DFT results

Compound, Symmetry, Theory, Result, experimental value
Cs3 Lu1 Sb2, "Ibam, orthorhombic", r²SCAN, net spin moment 0.00 Bohr magnetons per atom, -
Ge2 Mn1 Ru1 Sr2, "P4/nmm, tetragonal", r²SCAN, E_f -0.55 eV/atom, -
C1 Cl1 N1, "Pmmn, orthorhombic", r2SCAN+D4, lattice energy 43.7 kJ/mol; E_latt (no dispersion correction) 30.0 kJ/mol, -
Ba1 La2 O8 Th2, "R3̄m, rhombohedral", r²SCAN, optical permittivity ε_opt 4.36; lowest optical phonon frequency ω_opt(Γ) 53 cm^-1; wavenumber of the highest vibrational mode at the Brillouin zone center with TO–LO splitting 568 cm^-1, -
Mo1 Ne2 S2, "P3̄m1, trigonal", r2SCAN+rVV10, cell volume per atom 18.6 Å³/atom, -
Ni1 Se1 Si1, "Pca2₁, orthorhombic", PBE, ρ_calc 5.88 g/cm³; energy relative to the most stable decomposition products 187 meV per atom; cohesive energy 4.29 eV/atom; total density of states (TDOS) at E_F 0.02 per eV per atom, -
Na1 Pb1, "R3̄m, rhombohedral", r²SCAN, cell volume per atom 28.5 Å³/atom, Na1 Pb1 (I41/acd): volume 31.04 Å³/atom (diffraction)
C4 Ir1 Ta1 W3, "P6₃mc, hexagonal", r²SCAN, ρ_calc 16.11 g/cm³; energy relative to the most stable decomposition products 234 meV per atom; cohesive energy 7.81 eV/atom; total density of states (TDOS) at E_F 0.31 per eV per atom, -
KGd4O2N3, R-3m, HSE06, net spin moment 2.80 Bohr magnetons per atom, -
ordered CI₆.₅Cl₂.₅, "P1, triclinic", HSE06, calculated minimum direct band gap 1.91 eV, -
Fe2 O5 Ti1, "C2/c, monoclinic", r²SCAN, E_f -2.26 eV/atom, "Fe2 O5 Ti1 (pseudobrookite, Cmcm): formation enthalpy -1753.5 kJ/mol (298 K)"
Na3TaSe4, I-43m, HSEsol, cell volume per atom 25.2 Å³/atom, -
Be1 Ga1 Ge1 Nd1 Ru2, "P4mm, tetragonal", PBE, ρ_calc 8.11 g/cm³; total density of states (TDOS) at E_F 0.40 per eV per atom, -
Cl12 Mg3 W2, "P3̄1m, trigonal", r2SCAN+rVV10, net spin moment 0.00 Bohr magnetons per atom, -
B2 Li2 O5 Zn1, "P1, triclinic", HSE06, calculated minimum direct band gap 5.74 eV, -
Na2BaSiO4, I-42m, r²SCAN, cell volume per atom 14.1 Å³/atom, -